Simulation summary

| Formula | Symmetry | System | Method | Result | lab value |
|---|---|---|---|---|---|
| orthorhombic Ti2SrBaO6 | #38 | same cell size and shape as BaSrHf2O6 | DFT (PBEsol) | theoretical smallest direct gap 2.614 eV | Ti2SrBaO6 (alloy, Pm-3m): smallest direct gap = 3.96 eV (film, optical transmittance) |
| FePd | P63/mmc | - | DFT (PBEsol) | volume 13 Å³ per atom | - |
| AsGa$_3$P$_2$ | #156 | - | GFN1-xTB (tight binding) | bulk modulus 65 GPa | - |
| C$_2$HfTa | #123 | same cell size and shape as VTaC$_2$ | optB88-vdW | density of states within about 0.2 eV of the Fermi level 0.243 states/eV per atom; mean Fermi velocity 8.524 10⁵ m/s; shear modulus (Hill average) 293.3 GPa; Young's modulus (Hill average) 729.8 GPa; elastic constant C11 836.5 GPa; elastic constant C12 400.6 GPa | unstrained C2HfTa (alloy, Fm-3m): Young's modulus = 523.8 GPa |
| rock salt silver chloride | #225 | - | MACE-MPA-0 (machine-learned potential) | shear modulus (Hill average) 4.77 GPa; Young's modulus (Hill average) 13.80 GPa; elastic constant C11 47.21 GPa; elastic constant C12 40.37 GPa; elastic constant C44 5.97 GPa; Poisson's ratio (Hill average) 0.446 | shear modulus = 7.1 GPa, Young's modulus = 20 GPa, C11 = 60.1 GPa (NaCl type, single crystal, 298 K), C12 = 36.2 GPa (single crystal, 293 K, ultrasonic), C44 = 6.892 GPa (single crystal, 20 K, ultrasonic), Poisson's ratio = 0.414 (isotropic average of measured elastic constants) |
| Al$_2$GaInS$_6$ | #8 | - | DFT (PBEsol) | theoretical smallest direct gap 1.286 eV | - |
| Cu3Au-type Ni$_3$Pt | - | - | DFT (PBEsol) | lowest optical phonon at the zone centre (negative if imaginary) 159.3 cm⁻¹ | - |
| manganite (HMnO$_2$) | - | - | r2SCAN meta-GGA | volume 8 Å³ per atom | volume = 8.45 Å³/atom (diffraction) |